Simulation summary

crystal  symmetry  system  experimental value  method  remark  result
GaAl5P2Sb4  Cm, #8  ε_[010] = +4.5%, uniaxial  -  PET-OMat-S (machine-learned potential)  -  strain energy 12.98 meV atom⁻¹; uniaxial stress σ (positive in tension) 3.378 GPa
ordered Mg0.25Zn0.75O  Pm, #6  +4.5% [100]/[001] shear strain  Mg0.25Zn0.75O (alloy, P63mc): band gap = 3.83 eV (film, optical absorption)  HSE06@PBE  -  calculated Eg^dir 2.990 eV
layered hexagonal scandium nitride  -  initialized in the wurtzite phase  -  r²SCAN  doubtful: it includes the strain energy of another functional's geometry  energy relative to the P63/mmc phase 0.24 meV atom⁻¹
Ca4Te3Se  Pm-3m  -  -  GGA-PBEsol  -  G_VRH 26.98 GPa; E_Hill 66.83 GPa; elastic modulus C11 98.37 GPa; elastic modulus C12 14.75 GPa; elastic modulus C44 19.97 GPa
Y2InN3  Immm, #71  -  -  GGA-PBEsol  -  lowest Γ-point phonon frequency excluding acoustic modes (imaginary reported as negative) 103.2 cm⁻¹; mean high-frequency relative permittivity 9.347; directionally averaged long-wavelength refractive index 3.057
Co4Al3Fe  Im-3m, #229  -  -  r²SCAN  -  E_form -0.4 eV per atom
half-Heusler VNiSb  -  -  -  GGA-PBEsol  -  net magnetic moment μ 0.7 μ_B/atom
Li4Ag2ZnSi  R3m, #160  -  -  MACE-MPA-0 (machine-learned potential)  -  cell volume per atom 15 Å3/atom